tetragonal O3PbTi, +0.8% axial strain in the [001] direction by GW (G₀W₀@PBE) -> calculated band gap 3.39 eV
HfO6Pb2Ti in #25 by DFT (LDA) -> calculated band gap 2.12 eV
Fe3Mn in #123, +3% equibiaxial strain in (100) by optB88-vdW -> calculated band gap 0.00 eV
Hf2ZrTiO8 in Cm, +1.5% uniaxial strain along [001] by DFT-PBEsol -> hole conductivity effective mass (directional harmonic mean) 2.646 m_0, strain energy 2.267 meV atom⁻¹, stress along the uniaxial loading direction (positive for tension) 3.832 GPa
Sr2CrSnO6 in Fm-3m by DFT (r2SCAN) -> E_f -2.54 eV/atom
ZrMo2N3 in P6322, +1.2% biaxial strain in the (11-20) plane by PET-OMat-S (machine-learned potential) -> strain energy 5.152 meV atom⁻¹, ⟨σ∥⟩ (tension positive) 6.207 GPa
corundum-type O3V2 in #167, treated as non-magnetic by WC (remark: doubtful: it includes the strain energy of another functional's geometry) -> energy relative to the solution obtained from ferromagnetic initial spins 82.69 meV per V atom
rutile F2Mg in #136, -2.4% equibiaxial strain in (001) by DFT-PBEsol -> mean atomic volume 10.6 Å^3/atom [lab value: unstrained F2Mg (P42/mnm): volume 10.88 Å³/atom (diffraction)]
LaNb2O8Y in #3 by DFT-PBEsol -> CBM effective mass 1.76 m_0
BaMg2Sb2 in #36 by PET-OMat-S (machine-learned potential) -> mean atomic volume 31.6 Å^3/atom [lab value: BaMg2Sb2 (P-3m1): volume 31.92 Å³/atom (diffraction)]
TiW2 in #164 by DFT (r2SCAN) -> density of states within about 0.2 eV of the Fermi energy 0.979 states/eV per atom, mean carrier speed at the Fermi energy 3.826 10⁵ m/s
Ge5P8Si in #6 by DFT-PBE -> mean atomic volume 23.4 Å^3/atom
O3-CrKS2, treated as non-magnetic by WC -> calculated band gap 0.00 eV
CuPt-ordered AsIn2P in #160, biaxially strained by +3% in the (0001) plane, cell otherwise fixed by DFT-PBE (remark: without LO-TO splitting) -> highest Γ-point phonon frequency 276 1/cm
cubic LaAlO3 in Pm-3m by AM05 -> mean atomic volume 10.8 Å^3/atom [lab value: volume 11.11 Å³/atom (diffraction)]
Ge4PbSi4Sn3 in #8, -0.5% axial strain in the [010] direction by DFT (r2SCAN) (remark: doubtful: the gap is so narrow that the bands may be crossed or inverted) -> calculated band gap 0.06 eV
HfNbRe2 in C2/m, on the lattice of TaNbRe2 by DFT-PBE -> density of states within about 0.2 eV of the Fermi energy 0.525 states/eV per atom, mean carrier speed at the Fermi energy 6.054 10⁵ m/s
Fe2K5O6V in #122 by DFT (r2SCAN) -> magnetic moment 0.43 Bohr magnetons per atom
CuGaSeTe in #24, +1% equibiaxial strain in (001) by PET-MAD-S 1.6 (machine-learned potential) -> mean atomic volume 24.8 Å^3/atom
F8Mn3Zn in #111 by PET-OMat-S (machine-learned potential) -> lowest zone-center optical phonon frequency (negative if imaginary) 33.41 1/cm
BiSbSe3, 2D slab by HSEsol (remark: doubtful) -> electron affinity χ 5.16 eV
CoGe6NiRu in #156 by DFT (r2SCAN) -> mean atomic volume 15.6 Å^3/atom
HfZrSi2O8 in I-4m2, -4.5% biaxial strain in the (001) plane by DFT-PBEsol (remark: doubtful) -> strain energy 62.69 meV atom⁻¹
CoCsCuF6 in #74 by PBE+U -> magnetic moment 0.56 Bohr magnetons per atom
AsBrMo in #187 by rev-vdW-DF2 -> mean atomic volume 19.9 Å^3/atom
ScGaN2 in P4/mmm by DFT (r2SCAN) -> E_f -1.12 eV/atom
hexagonal close-packed Al by revPBE -> bulk modulus B0 77 GPa [lab value: Al (Fm-3m): bulk modulus 76 GPa (polycrystal, average value)]
fluorite-type Ga2Pt in #225 by PBE+SOC -> density of states within about 0.2 eV of the Fermi energy 0.422 states/eV per atom, mean carrier speed at the Fermi energy 9.382 10⁵ m/s
RhCu3 in Cmmm by DFT-PBEsol (remark: without LO-TO splitting) -> highest Γ-point phonon frequency 278 1/cm
Ru2TaTi in #123, +1% equibiaxial strain in (110) by DFT-PBEsol -> lattice constant a 3.064 angstrom, cell length c 6.363 angstrom, density 11.99 g/cm^3, mean nearest-neighbour distance 2.650 angstrom, shortest Ti nearest-neighbour distance 2.630 angstrom, longest Ti–X distance (X = first-shell neighbor) 2.667 angstrom
O2SnZn in #187 by DFT (r2SCAN) -> density of states within about 0.2 eV of the Fermi energy 0.175 states/eV per atom, mean carrier speed at the Fermi energy 5.313 10⁵ m/s
GeMoSi5Ti2 in #8 by DFT-PBEsol -> density 5.342 g/cm^3, mean nearest-neighbour distance 2.618 angstrom, lattice constant a 8.738 angstrom, b-axis length 3.145 angstrom, cell length c 9.865 angstrom, conventional unit-cell parameter β 111.8 deg